Task: estimate the DFT-r2SCAN result for Hf5Se in C2/m.
Answer: volume 21.0 Å3/atom

Q: What does DFT-HSE06 give for SrCdO2 in Pnma?
A: The calculated Eg^dir is 2.10 eV.

Task: estimate the HSEsol result for K3AlO3 in C2/m.
Answer: calculated bandgap energy 4.65 eV

Task: estimate the DFT-r2SCAN result for DyTiSi in P4/nmm.
Answer: incompressibility 95 GPa

Q: What does DFT-r2SCAN give for orthorhombic Sc₁₁Ga₂₀VO₄₈ in #22?
A: The density is 5.29 g/cm3, the formation energy with respect to competing phases is 59 meV per atom and the cohesive energy of the solid is 5.68 eV/atom.

Q: What does r²SCAN+rVV10 give for triclinic In₃AsSe₆ in #2?
A: The magnetic moment is 0.00 μB per atom.

Task: estimate the G0W0@r²SCAN result for FeSi-type RuGe (start: r²SCAN).
Answer: smallest vertical quasi-particle gap at the G₀W₀ level with an r²SCAN reference 0.41 eV and difference between the direct and fundamental band gaps (G0W0 from r2SCAN) 0.12 eV
Experimentally, it has a band gap of 0.15 eV (B20 cubic, ceramic, electrical resistivity).

Task: estimate the DD-RSH-CAM with spin-orbit coupling result for cubic Mg₂Ge₃O₈ in #212.
Answer: calculated difference between the lowest direct and fundamental band gaps (E_dir − Eg) in DD-RSH-CAM 0.06 eV